First-principles data

| Crystal | Space group | System | experiment | Functional | Result |
|---|---|---|---|---|---|
| Cs2SnBrCl3I2 | Fmm2 | - | - | DD-RSH-CAM | calculated smallest direct gap 3.463 eV |
| PbSnSeTe | Amm2 | - | - | HSE12s | calculated smallest direct gap 0.705 eV |
| Zn2SSe | P3m1 | +0.75% uniaxial strain along [0001] | - | PBE0 | calculated smallest direct gap 3.278 eV |
| BaCu2S2 | I41/amd | -1% biaxial strain in the (001) plane | unstrained BaCu2S2 (α, Pnma): band gap = 2.3 eV | DFT-HSE06 | calculated smallest direct gap 2.704 eV |
| Cu4Zn2SiGeS8 | Pm | on the lattice of Cu4Cd2SiGeS8 | - | HISS | calculated smallest direct gap 2.522 eV |
| Zn3V2O8 | P-1 | - | Zn3V2O8 (Cmce): band gap = 2.96 eV (powder, UV-vis absorption edge with integrating sphere) | evGW0@r²SCAN | calculated smallest direct gap 5.620 eV |
| Ba3SrTaNbS9 | P3m1 | - | - | HSEsol | calculated smallest direct gap 1.237 eV |
| Cs4H2ClBr | P2/m | at 6 GPa | - | DFT-HSE06 | calculated smallest direct gap 3.924 eV |
| AlB2N3 | P-4m2 | +1.5% biaxial strain in the (001) plane, other dimensions held | - | DFT-HSE06 | calculated smallest direct gap 4.594 eV; energy relative to the unstrained cell 7.212 meV/atom; mean in-plane stress, positive in tension 10.78 GPa |
| KMg2Cd2As3 | R-3m | - | - | DFT-HSE06 | calculated smallest direct gap 0.889 eV |
| Na2CsNbO4 | I-42m | -3% biaxial strain in the (001) plane | - | HISS | calculated smallest direct gap 6.245 eV; energy relative to the unstrained cell 9.359 meV/atom; mean in-plane stress, positive in tension -2.783 GPa |
| Al5P2Sb3 | R3m | - | - | DFT-PBEsol | calculated smallest direct gap 0.315 eV |
| TiRuTe | F-43m | on the lattice of TiFeTe | - | GW (G₀W₀@r²SCAN) | calculated smallest direct gap 2.139 eV |
| AlInWO6 | P312 | - | - | BEEF-vdW | calculated smallest direct gap 2.441 eV |
| Ag3NbS3Se | R3m | - | - | r²SCAN+SOC | calculated smallest direct gap 2.111 eV |
| CdHg4Zn3S8 | P3m1 | - | - | HSE12s | calculated smallest direct gap 1.110 eV |
| AlBN2 | Pm | -1.5% biaxial strain in the (100) plane | - | HSEsol | calculated smallest direct gap 4.312 eV |
| Zn3MoO6 | R3 | +2% biaxial strain in the (0001) plane | - | DFT-PBEsol | calculated smallest direct gap 1.929 eV |
| BaPb3Te4 | Cmmm | - | - | DFT-HSE06 | calculated smallest direct gap 1.534 eV |
| chalcopyrite CdSiP2 | - | - | smallest direct gap = 2.71 eV (chalcopyrite, 90 K, thermoreflectance) | AM05 | calculated smallest direct gap 1.324 eV |
| LiZnPO4 | I-4 | - | - | DFT-PBEsol | calculated smallest direct gap 5.116 eV |
| SiBr2Cl | C2/m | at 1 GPa | - | evGW@r²SCAN | calculated smallest direct gap 7.521 eV |
| dehydroxylated pyrophyllite (Al2Si4O11) | P-1 | - | - | GW (G₀W₀@PBEsol) | calculated smallest direct gap 7.212 eV |
| PbFCl-type LaSeF | P4/nmm | - | band gap = 2.3 eV (powder, diffuse reflectance) | DFT-HSE06 | calculated smallest direct gap 1.994 eV |